Simulation summary

fcc Ag by HSEsol → c33 130 GPa, c44 51.8 GPa, c66 51.8 GPa [experiment: C44 = 43.7 GPa (single crystal)]
ulexite (NaCaB5O6(OH)6·5H2O) by r2SCANh → unit-cell edge length a 6.603 angstrom, unit cell dimension b 8.739 angstrom, lattice parameter c 12.747 angstrom, α 105.22 °, interaxial angle β 90.38 °, γ 108.94 °
B2 LuIr by r2SCAN+rVV10 → formation enthalpy -1.01 eV per atom [experiment: formation enthalpy = -171 kJ/mol, or -0.886 eV/atom (298 K, high temperature calorimetry)]
LiSrAlF6 (LiSAF) by B3LYP → unit-cell edge length a 5.121 angstrom, lattice parameter c 10.350 angstrom [experiment: a = 5.084, c = 10.21 Å (LiCaAlF6 type)]
tetragonal BaNd2ZnO5 (I4/mcm, no. 140) by revPBE → electronic contribution to the dielectric constant 4.77
PdIn (Pm-3m) by DFT (PBE) → atomic volume 18.1 Å³/atom
alpha-Sb5O7I by DFT (r2SCAN) → formation enthalpy -1.31 eV per atom
tetragonal YNi2B2C (I4/mmm, no. 139) by BEEF-vdW → isotropic modulus of rigidity 71.7 GPa, polycrystalline elastic modulus E 190 GPa, effective isotropic Poisson ratio 0.323, c11 269 GPa, c12 133 GPa, c13 136 GPa [experiment: C11 = 279.4 GPa (77 K, ultrasonic phase method), C12 = 157 GPa (300 K, ultrasound), C13 = 125 GPa (300 K, ultrasound)]